First-principles data

Crystal & Symmetry & Case & Functional & Volume per atom [Å³/atom] & experiment \\
\hline
NbO & No. 221 & uniaxially strained by +0.5% along [111] & HSE12s & 12.3 & unstrained NbO (Pm-3m): volume 12.44 Å³/atom (diffraction) \\